Computed values

* thortveitite-type In<sub>2</sub>Ge<sub>2</sub>O<sub>7</sub> (space group C2/m), +4.5% shear, axes [001] and [010]: PET-OMat-S (machine-learned potential) strain energy 5.249 meV per atom, shear stress τ 2.766 GPa
* Zr<sub>3</sub>Pt<sub>2</sub>NiGe<sub>3</sub> (zirconium platinum nickel germanide) (space group P3m1), biaxial ε<sub>∥</sub> = +0.5%, (11-20) plane: PBEsol volume 18.4 Å^3/atom
* ordered Hg<sub>0.4</sub>Zn<sub>0.6</sub>S<sub>0.4</sub>Te<sub>0.6</sub> (space group R3m): Stillinger-Weber (force field) bulk elastic modulus 66 GPa
* Ta<sub>3</sub>ZrW<sub>2</sub>C<sub>3</sub> (tantalum zirconium tungsten carbide) (space group P3m1): PBEsol ΔE<sub>f</sub> -0.47 eV/atom
* SnVMoS<sub>6</sub> (tin vanadium molybdenum sulfide) (space group P3m1), external pressure of 3 GPa: rev-vdW-DF2 mean density of states in a window of roughly ±0.2 eV centred on E<sub>F</sub> 0.320 states/eV per atom, spin polarization P close to the Fermi level 21.46 %, largest single-site spin moment (m<sub>max</sub>) 0.963 μB
* As3 Ga5 In3 N5 (space group Pmm2): MVS reflectance at 589 nm 21.20 %, n(589 nm) 2.687, 589 nm extinction coefficient 0.213, 193 nm extinction coefficient 2.141
* Bi1 S1 Te1 Tl1 (space group R3m): PBEsol calculated density 7.980 g/cm3, mean nearest-neighbor separation 2.981 Å, a-axis length 4.286 Å, lattice constant c 22.48 Å, average nearest-neighbor distance at the 6-coordinate Tl site 3.239 Å
* Ni-Ti compound NiTi (space group P-3), biaxial ε<sub>∥</sub> = +2%, (0001) plane: HSE06 mean density of states in a window of roughly ±0.4 eV centred on E<sub>F</sub> 0.667 states/eV per atom
* N1 O1 Zr4 (space group Cmmm): r2SCAN volume 16.1 Å^3/atom
* NaLi<sub>2</sub>AcP<sub>2</sub> (sodium lithium actinium phosphide) (space group P-3m1), +1.6% strain along [0001], no Poisson relaxation: PET-OMat-S (machine-learned potential) strain energy 1.301 meV per atom, uniaxial stress (tension positive) 1.226 GPa
* Hg4Be3Se2Te5 (space group R3m): PET-OMAD-S (machine-learned potential) stiffness matrix element C44 18.28 GPa, Poisson's ratio ν<sub>H</sub> in the Hill approximation 0.339, isotropic aggregate V<sub>P</sub> 3.164 km/s, polycrystalline transverse sound velocity 1.563 km/s, θ<sub>D</sub> from the mean sound velocity 173.4 K
* Nb-Al compound NbAl<sub>5</sub> (space group R32): LAK mean density of states in a window of roughly ±0.2 eV centred on E<sub>F</sub> 0.217 states/eV per atom
* C<sub>20</sub>H<sub>46</sub>N<sub>2</sub>O<sub>2</sub>Zn<sub>2</sub> (space group P-1): LDA (remark: doubtful: it includes the strain energy of another functional's geometry) ΔE<sub>f</sub> -0.27 eV/atom
* MoCo<sub>3</sub>B<sub>2</sub> (molybdenum cobalt boride) (space group P6/mmm): r2SCAN ΔE<sub>f</sub> -0.09 eV/atom
* CuCd<sub>2</sub>GaS<sub>4</sub> (copper cadmium gallium sulfide) (space group Pmn2<sub>1</sub>), at the lattice parameters of CuCd<sub>2</sub>GaSe<sub>4</sub>: M11 calculated band gap 6.48 eV
* ScHfPt4Si2 (space group Amm2): HSE06 volume 15.8 Å^3/atom
* Mn-Ru-Sn compound MnRu<sub>4</sub>Sn<sub>3</sub> (space group I4/mmm): MACE-MPA-0 (machine-learned potential) bulk elastic modulus 184 GPa
* Al1 Au3 Bi1 Sb1 (space group P2<sub>1</sub>/m): HSE06 calculated band gap 0.00 eV
* NiAs-type IrSn, external pressure of 12 GPa: r2SCAN a-axis length 3.900 Å, lattice constant c 5.569 Å, calculated density 14.08 g/cm3, mean nearest-neighbor separation 2.647 Å, minimum first-shell coordination distance d<sub>min</sub> of Sn 2.647 Å, largest Sn–ligand distance in the first coordination shell 2.647 Å [observed: IrSn (NiAs type, P63/mmc) at ambient pressure: a = 3.988, c = 5.567 Å (298 K)]
* tetragonal YOCl (space group P4/nmm): SevenNet-l3i5 (machine-learned potential) volume 17.3 Å^3/atom [observed: volume = 16.75 Å³/atom (diffraction)]
* ordered Mg<sub>0.5</sub>Zn<sub>0.5</sub>SnTe<sub>2</sub> (space group Pmm2): PBEsol (remark: without LO-TO splitting) maximum zone-center phonon frequency (no LO-TO splitting) 253 1/cm
* Cd1 Ge1 Se4 Zn1 (space group I-4), biaxial ε<sub>∥</sub> = -4.5%, (001) plane: HSE06 a-axis length 5.296 Å, lattice constant c 12.39 Å, calculated density 5.411 g/cm3, mean nearest-neighbor separation 2.409 Å, minimum first-shell coordination distance d<sub>min</sub> of Ge 2.355 Å, largest Ge–ligand distance in the first coordination shell 2.355 Å
* ordered Ga<sub>1.5</sub>Al<sub>0.5</sub>NAs (space group Pm), biaxial ε<sub>∥</sub> = -2%, (001) plane: PET-OMat-S (machine-learned potential) volume 16.3 Å^3/atom
* Ge2SeTe, sheet, +3% uniaxial strain along a shortest lattice vector: evGW0@r²SCAN calculated smallest direct gap 1.217 eV